{"formula": "ZrHfCN", "sg": "R-3m", "case": "neutral Hf-on-Zr antisite (HfZr), vs. pure elements, 32 atoms/cell", "xc": "AM05", "remark": "doubtful: it includes the strain energy of another functional's geometry", "formation energy [eV]": -0.10}
{"formula": "SnCu2Ag", "sg": "P-6m2", "case": "Sn-site In (InSn), 1 out of 8", "xc": "r2SCAN", "lattice constant a [Å]": 4.114, "lattice constant c [Å]": 4.855, "mean distance from the doped site to its 6 nearest neighbours [Å]": 2.701, "change in volume per atom [%]": 0.171}
{"formula": "MnSb", "case": "(11-20) film, about 8 Å thick, with Pt for the outermost Mn", "xc": "PBEsol", "net magnetic moment [μB per atom]": 0.55}
{"formula": "KCuO", "sg": "I4/mmm", "xc": "PBEsol", "lattice constant a [Å]": 9.164, "lattice constant c [Å]": 5.441, "observed": "a = 9.35, c = 5.44 Å (diffraction)"}
{"formula": "(110) chalcopyrite AGSe surface", "case": "8.6 Å thick film", "xc": "PBE", "mean distance to the nearest neighbour [Å]": 2.461, "distance between the film's outermost nuclei [Å]": 7.506, "shortest distance between two atoms [Å]": 2.343}
{"formula": "HgCd4Te5", "sg": "Cm", "case": "Cd-site Sb (SbCd) (site 4 of 4), 1 out of 12", "xc": "PBEsol", "remark": "doubtful", "net spin moment of the cell [μB]": 0.333, "largest spin moment on one atom [μB]": 0.084}
{"formula": "Ge6Si", "sg": "C2/m", "case": "Si-site Ga (GaSi), doped with 16.7% gallium", "xc": "GFN1-xTB (tight binding)", "computed gap between filled and empty levels [eV]": 0.000}
{"formula": "Ga3InN2As2", "sg": "Pm", "xc": "PBE", "density [g/cm³]": 5.739, "mean distance to the nearest neighbour [Å]": 2.125, "lattice constant a [Å]": 6.072, "lattice constant b [Å]": 3.689, "lattice constant c [Å]": 6.484, "β of the conventional cell [°]": 91.29}
{"formula": "Al4As2PSb", "sg": "Pm", "case": "neutral Al-on-As antisite (AlAs) (site 1 of 2), vs. pure elements, 32 atoms/cell", "xc": "LAK", "remark": "doubtful: it includes the strain energy of another functional's geometry", "formation energy [eV]": 3.77}
{"formula": "(100) CrB-type yttrium monosilicide surface", "sg": "Cmcm", "case": "6.4 Å thick film", "xc": "PET-OMAD-S (machine-learned potential)", "surface energy [J/m²]": 1.55}
{"formula": "(110) SnLiMg surface", "sg": "F-43m", "case": "4.5 Å thick film", "xc": "PET-MAD-S 1.6 (machine-learned potential)", "surface energy [J/m²]": 0.46}
{"formula": "HfTiCN", "sg": "Pm", "xc": "PBEsol", "formation energy [eV per atom]": -1.48}
{"formula": "FeSi-type ruthenium monosilicide", "sg": "P2_13", "xc": "revTPSS", "computed widest gap near the Fermi level [eV]": 0.257, "computed gap between filled and empty levels [eV]": 0.257, "observed": "band gap = 0.31 eV (activated resistivity)"}
{"formula": "Sn4Ni7", "sg": "P-6m2", "xc": "PBE", "density of states within about 0.4 eV of the Fermi level [states/eV per atom]": 0.596}
{"formula": "AlInO3", "sg": "R3c", "xc": "PBEsol", "mean electron effective mass [electron masses]": 0.28}
{"formula": "Cd3ZnLaNaP4", "sg": "Pm", "xc": "PBEsol", "remark": "doubtful", "mean electron effective mass [electron masses]": 0.23}
{"formula": "ZrSiS", "sg": "P4/nmm", "case": "neutral S interstitial, under -2.4% of biaxial strain in the (001) plane, 24-atom cell, from the pure elements", "xc": "PBEsol", "formation energy [eV]": 5.25}
{"formula": "CuAu-I-type Ga2SbAs", "case": "neutral Sb vacancy defect (VSb), vs. pure elements, 32 atoms/cell", "xc": "r2SCAN", "formation energy [eV]": 2.74}
{"formula": "Sn2Si5", "sg": "R3m", "case": "Sn-site Sb (SbSn) (site 1 of 4), 1 out of 12", "xc": "PET-MAD-S 1.6 (machine-learned potential)", "substitution energy [eV]": 0.25}
{"formula": "GaAl7P2As6", "sg": "Imm2", "xc": "PBE", "hole mass (harmonic mean over directions) [m_e]": 0.247}
{"formula": "chromium arsenide", "sg": "Pnma", "xc": "PET-OMat-S (machine-learned potential)", "volume [Å³ per atom]": 15.2, "observed": "volume = 15.57 Å³/atom (diffraction)"}
{"formula": "Zn2CdPtSc2", "sg": "Amm2", "xc": "PBE", "remark": "doubtful: it includes the strain energy of another functional's geometry", "formation energy [eV per atom]": -0.51}
{"formula": "zinc(II) selenide", "sg": "P4/nmm", "case": "two-dimensional structure, thickness of 4 layers", "xc": "HSE06@PBE", "computed band gap [eV]": 2.65, "observed": "bulk ZnSe (F-43m): band gap = 2.7 eV (bulk)"}
{"formula": "Zn2SSe", "sg": "P-4m2", "xc": "HSE06@PBE", "computed widest gap near the Fermi level [eV]": 2.676, "computed gap between filled and empty levels [eV]": 2.676}
{"formula": "tetragonal rutile vanadium dioxide", "xc": "r2SCAN", "density of states within about 0.4 eV of the Fermi level [states/eV per atom]": 0.468, "spin polarisation near the Fermi level [%]": 99.61, "largest spin moment on one atom [μB]": 0.902}
{"formula": "(010) Ta3Hf2C5 surface", "sg": "Immm", "case": "6.8 Å thick film", "xc": "PET-MAD-S 1.6 (machine-learned potential)", "surface energy [J/m²]": 1.74}
{"formula": "L12-ordered PtFe3", "xc": "PBE", "net magnetic moment [μB per atom]": 2.13, "observed": "saturation moment per atom = 2.24 μB (Cu3Au type, 0 K, ordered state)"}
{"formula": "SiGe2N4", "sg": "P1", "case": "Ge-site In (InGe) (site 6 of 8), 1 out of 8", "xc": "LDA", "remark": "doubtful: it includes the strain energy of another functional's geometry", "substitution energy [eV]": 3.40}
{"formula": "ZnCd2Te3", "sg": "C2", "xc": "PET-MAD-S 1.6+D3(BJ) (machine-learned potential)", "bulk modulus [GPa]": 43}
{"formula": "MnNiAl2", "sg": "P4/mmm", "case": "(110) surface, 5.9 Å film", "xc": "rev-vdW-DF2", "density of states within about 0.2 eV of the Fermi level [states/eV per atom]": 0.713, "spin polarisation near the Fermi level [%]": -17.46, "largest spin moment on one atom [μB]": 2.449}
{"formula": "Sc3Ga2N5", "sg": "I4/mmm", "xc": "mBJ", "mean electron effective mass [electron masses]": 0.40}
{"formula": "Ti2SiGe", "sg": "P21/m", "case": "(010) surface, 3.6 Å film", "xc": "PBEsol", "density of states within about 0.2 eV of the Fermi level [states/eV per atom]": 0.996}